Computed values

1. ordered ScGa0.5Al0.5O3 (No. 8), under 7.5 GPa pressure: GW (G0W0@PBE) computed smallest direct gap 5.915 eV
2. hcp Li (No. 194): SCAN computed band gap 0.00 eV [observed: Li (phase not stated): band gap 0 eV (a metal, no gap)]
3. aluminum indium gallium nitride Al4In7GaN12 (No. 156): PBEsol formation energy -0.43 eV/atom
4. C15 MgZn2 (No. 227): SevenNet-0 (machine-learned potential) volume 16.9 Å³/atom [observed: MgZn2 (P63/mmc): volume 16.23 Å³/atom (diffraction)]
5. HfZrSiPd (Pm): PBEsol density of states within about 0.2 eV of the Fermi level 0.711 states/eV per atom
6. indium sulfide InS (No. 62): PBEsol+D3(BJ) density of states within about 0.2 eV of the Fermi level 0.220 states/eV per atom
7. SbB5N6 (P-6m2): PBE+D3(BJ) volume 11.0 Å³/atom
8. intermetallic LiCu2 (No. 191): PBE+D3(BJ) volume 12.1 Å³/atom
9. Ca3Cu2O4Cl2 (No. 139), under uniaxial strain of +2.4% in the [001] direction, other dimensions fixed: r²SCAN mean distance to the nearest neighbour 2.236 Å, shortest distance from Ca to its first shell of neighbours 2.466 Å, longest distance from Ca to its first shell of neighbours 2.497 Å
10. GeBiSbTe4 (No. 166), uniaxial [1-100] strain of +2%: r2SCAN+rVV10 hole mass (harmonic mean over directions) 0.080 m_e
11. PbSnHfZrO6 (No. 216): PBEsol formation energy -2.52 eV/atom
12. lithium hafnium molybdenum oxide Li2HfMoO6 (No. 146), uniaxial [0001] strain of -1.5%: HSE06@PBE computed band gap 4.39 eV
13. ordered Cd0.75Zn0.25Se0.5Te0.5 (No. 156), uniaxial [0001] strain of -4.5%: PBE lowest optical phonon at the zone centre (negative if imaginary) 21.06 cm⁻¹
14. vanadium tantalum tungsten carbide VTaWC3 (No. 156): SevenNet-l3i5 (machine-learned potential) lowest optical phonon at the zone centre (negative if imaginary) 69.28 cm⁻¹
15. CaMg2Bi2 (P-3m1): SevenNet-l3i5 (machine-learned potential) volume 30.8 Å³/atom [observed: volume 29.76 Å³/atom (diffraction)]
16. ordered Ga0.5Al0.5N (No. 26): PBE computed band gap 3.22 eV
17. ordered Si3.5Ge1.5C2 (No. 8), uniaxial [001] strain of -1.5%: PET-OMAD-S (machine-learned potential) volume 13.9 Å³/atom
18. indium aluminum oxide InAlO3 (No. 140): PBEsol (remark: doubtful) lattice constant c 7.192 Å, mean distance from the In site to its 4 nearest neighbours 2.216 Å
19. vaterite CaCO3 (Ama2 model), under 5 GPa pressure: PET-OMat-S (machine-learned potential) volume 11.8 Å³/atom [observed: CaCO3 (Ama2) at ambient pressure: volume 12.22 Å³/atom (diffraction)]
20. intermetallic Ag3Cu3Sn2 (No. 6): PBEsol shortest distance from Sn to its first shell of neighbours 2.679 Å, longest distance from Sn to its first shell of neighbours 3.285 Å
21. ZrNb2V3N6 (P3m1), +2% uniaxial strain along [0001]: RPBE volume 10.3 Å³/atom
22. Cr2Tl (I4/mmm): PBEsol elastic constant C13 141.9 GPa, elastic constant C33 182.1 GPa, elastic constant C44 83.37 GPa, Poisson's ratio (Hill average) 0.315, longitudinal speed of sound in a polycrystal 4.751 km/s, transverse speed of sound in a polycrystal 2.469 km/s
23. ordered In0.5Ga0.25Al0.25N (No. 156), -1.6% (0001) biaxial strain: GFN1-xTB (tight binding) energy relative to the unstrained cell 3.879 meV/atom, mean in-plane stress, positive in tension -2.677 GPa
24. beta-CrPO4, -1.5% (001) biaxial strain: PBEsol (remark: not the ground state) hole mass (harmonic mean over directions) 2.284 m_e, largest spin moment on one atom 2.794 μB, energy relative to the unstrained cell 4.646 meV/atom, mean in-plane stress, positive in tension -4.526 GPa [observed: CrPO4 (Cmcm): ordered moment 2.55 μB (for Cr, give or take 0.1, at 5 K, by neutron diffraction, on a powder)]
25. magnesium cadmium zinc oxide MgCdZn4O6 (No. 8): HSE06 computed smallest direct gap 2.376 eV
26. tungsten arsenide WAs (No. 109), lattice fixed to that of TaAs: SCAN density of states within about 0.2 eV of the Fermi level 0.618 states/eV per atom, mean Fermi velocity 4.144 10⁵ m/s
27. Mn2AsBr (R3m): PBEsol magnetic moment 0.00 μB/atom
28. intermetallic Li2AuGa (No. 216), under 5 GPa pressure: LDA volume 13.3 Å³/atom [observed: Li2AuGa (F-43m) at ambient pressure: volume 14.81 Å³/atom (diffraction)]
29. trigonal Se, +1.6% (0001) biaxial strain: PBEsol+D3 energy relative to the unstrained cell 1.990 meV/atom, mean in-plane stress, positive in tension 0.807 GPa
30. molybdenum rhenium sulfide Mo3ReS8, two-dimensional (2D) nanosheet, +2% in-plane biaxial strain: PBE work function 4.43 eV
31. intermetallic TiMoCo (No. 46), +2.4% (100) biaxial strain: EAM (force field) volume 15.2 Å³/atom
32. ordered Ge0.2Si0.8C (No. 160): LDA computed band gap 1.64 eV